| Formula | Space group | System | Method | Result | measured |
|---|---|---|---|---|---|
| WAl5 | P6322 | Ba substituting for W, 1 in 8 | DFT-HSE06 | energy of substitution 6.2 eV | - |
| rutile MgF2 | P42/mnm | (101) surface, 12.8 Å film | r2SCAN+D4 | calculated Eg (direct) 7.108 eV | bulk MgF2 (P42/mnm): band gap = 12.4 eV (reflectance) |
| trigonal NbWHfC3 | P3m1 | nitrogen-for-carbon substitution (N_C) (next to 3 Hf and 3 W), 16.7% N | rev-vdW-DF2 | density of states N(E) averaged over approximately EF ± 0.4 eV 0.343 states/eV per atom | - |
| IrTaTi2 | - | thin (110)-oriented layer, about 9 Å thick, with Rh for the outermost Ir | DFT-PBEsol | calculated band-gap energy 0.0 eV | - |